## CoMn2Si (I4/mmm, tetragonal)
DFT (LDA) results
magnetic moment: 0.8 μB per atom

## V2CO (P63/mmc, hexagonal)
DFT (LDA) results
volume: 9 Å³ per atom

## Pt6Rh2Mn (C2/m, monoclinic), lattice parameters set to MnRh2Ni6 values
HISS results
magnetic moment: 0.5 μB per atom

## Cu4In4Se7S (Imm2), -3.6% uniaxial strain along [010]
DFT (r2SCAN) results
calculated band gap: 0.0 eV

## FePdSe4 (R-3)
PET-OMat-S (machine-learned potential) results
transverse speed of sound in a polycrystal: 2.529 km/s
elastic Debye temperature: 319.1 K

## PbFeCu (P4/nmm, tetragonal)
DFT (PBEsol) results
remark: without LO-TO splitting
highest zone-center phonon: 225 cm⁻¹

## YCuPb (P63/mmc)
DFT (r2SCAN) results
density of states within about 0.2 eV of the Fermi level: 0.290 states/eV per atom
shear modulus (Hill average): 44.62 GPa
Young's modulus (Hill average): 111.7 GPa
elastic constant C11: 158.1 GPa
elastic constant C12: 63.08 GPa
elastic constant C13: 47.19 GPa

## Sn5MgSe6 (C2/m, monoclinic)
hybrid DFT (HSE06) results
volume: 26 Å³ per atom

## H4PdO2I2 (Pmna), at 2.5 GPa
rev-vdW-DF2 results
volume: 15 Å³ per atom

## Heusler FeCo2Ge (Fm-3m), +1% biaxial strain in the (001) plane
PBEsol+DMFT results
largest lasting moment of a d shell in the paramagnet: 2.534 μB
largest instantaneous moment of a d shell: 2.732 μB

## Ni5Lu (P6/mmm, hexagonal)
DFT (r2SCAN) results
volume: 13 Å³ per atom
measured: volume 13.39 Å³/atom (diffraction)

## Na4ZnP2 (R-3m)
hybrid DFT (HSE06) results
calculated smallest direct gap: 1.761 eV